Calculated properties

Calculations on monoclinic calcium tin lead telluride Ca$_{3}$Sn$_{2}$PbTe$_{6}$ [C2/m, no. 12] (biaxially strained by +1% in the (001) plane) with HSE06 yield a theoretical band-gap energy of 0.77 eV.
With r2SCAN, we obtain for SnPtS4 [Imma] a volume per atom of 22.2 Å³/atom.
Calculations on paraguanajuatite (Bi$_{2}$Se$_{3}$) (under uniaxial strain of +2.4% in the [11$\bar{2}$0] direction, other dimensions fixed) with r2SCAN+D3(BJ) (remark: without LO-TO splitting) yield a top zone-centre optical mode of 178 1/cm. When unstrained Bi2Se3 (R-3m) is measured, the highest zone-centre phonon is 177.7 cm⁻¹ (4 K, Raman scattering).
With PBEsol, we obtain for orthorhombic strontium zinc oxide Sr$_{2}$ZnO$_{3}$ [Imm2, no. 44] a lowest zone-center optical phonon frequency (negative if imaginary) of 109.0 1/cm, a relative permittivity ε$_{r}$ (electronic contribution, averaged over directions) of 4.540, a mean κ$_{lat}$ (T = 300 K) of 4.740 W/mK, an average lattice thermal conductivity of the isotopically pure crystal at room temperature of 4.763 W/mK and a directionally averaged long-wavelength refractive index of 2.131.
With r2SCAN, we obtain for orthorhombic zirconium titanium hafnium oxide ZrTiHf$_{2}$O$_{8}$ [C222, no. 21] a crystallographic density D$_{x}$ of 6.427 g/cm^3, an average nearest-neighbor distance of 2.007 Å, an a-axis length of 5.571 Å, a unit-cell edge length b of 10.37 Å, a unit-cell edge length c of 5.581 Å and an average distance from the Hf site to its 6 nearest neighbors of 2.075 Å.
With TPSS, we obtain for orthorhombic ordered Zr$_{1.5}$Hf$_{0.5}$N [Amm2, no. 38] a density of electronic states g(E) within roughly 0.2 eV on either side of the Fermi level of 0.472 states/eV per atom.
Calculations on hexagonal AsC$_{2}$SeZr$_{4}$ [P$\bar{6}$m2, no. 187] with PET-MAD-S 1.6 (machine-learned potential) yield a single-crystal elastic constant C44 of 121.6 GPa, a VRH Poisson's ratio of 0.216, a longitudinal sound velocity v$_{l}$ (polycrystalline) of 6.435 km s⁻¹, a shear sound speed (polycrystalline) of 3.872 km s⁻¹ and an elastic Debye temperature θ$_{D}$ of 501.3 K.
With MACE-MPA-0 (machine-learned potential), we obtain for VCuAl [P4/nmm] a single-crystal elastic constant C44 of 90.13 GPa, a VRH Poisson's ratio of 0.312, a longitudinal sound velocity v$_{l}$ (polycrystalline) of 6.112 km s⁻¹, a shear sound speed (polycrystalline) of 3.195 km s⁻¹ and an elastic Debye temperature θ$_{D}$ of 447.2 K.
With r2SCAN, we obtain for monoclinic cesium rubidium copper phosphide Cs$_{3}$RbCu$_{2}$P$_{2}$ [Pm, no. 6] (remark: doubtful) a relative permittivity ε$_{r}$ (electronic contribution, averaged over directions) of 6.092 and a directionally averaged long-wavelength refractive index of 2.468.
Calculations on triclinic Ge$_{3}$O$_{2}$Se$_{4}$ [P1, no. 1] (biaxially strained by +1.2% in the (010) plane) with mBJ yield a theoretical minimum direct band gap of 2.204 eV.
With SevenNet-0 (machine-learned potential), we obtain for wurtzite BeO [P6$_{3}$mc, no. 186] a volume per atom of 7.0 Å³/atom. Experiment gives it a volume of 6.90 Å³/atom (diffraction).
With PBEsol+D3, we obtain for CsRbS [P42/mmc] a harmonic average of the effective mass of holes over crystal directions of 1.764 m₀.
With optB86b-vdW, we obtain for CuAuAg4 [C2/m] (remark: doubtful: it includes the strain energy of another functional's geometry) a formation energy of 0.02 eV/atom.
With r2SCAN, we obtain for cubic Nb-Ti-Mo compound Nb$_{2}$TiMo [F$\bar{4}$3m, no. 216] (using the Nb$_{2}$WMo cell parameters) an average nearest-neighbor distance of 2.790 Å and an average distance from the Ti site to its 8 nearest neighbors of 2.790 Å.
Calculations on rhombohedral CNTaTi [R3m, no. 160] with HSE06 yield a density of electronic states g(E) within roughly 0.2 eV on either side of the Fermi level of 0.277 states/eV per atom and a mean Fermi velocity ⟨v$_{F}$⟩ of 7.874 10⁵ m/s.
Calculations on monoclinic ordered Sn$_{0.5}$Si$_{0.5}$O$_{2}$ [P2/c, no. 13] with WC (remark: doubtful: it includes the strain energy of another functional's geometry) yield a formation energy of -2.10 eV/atom.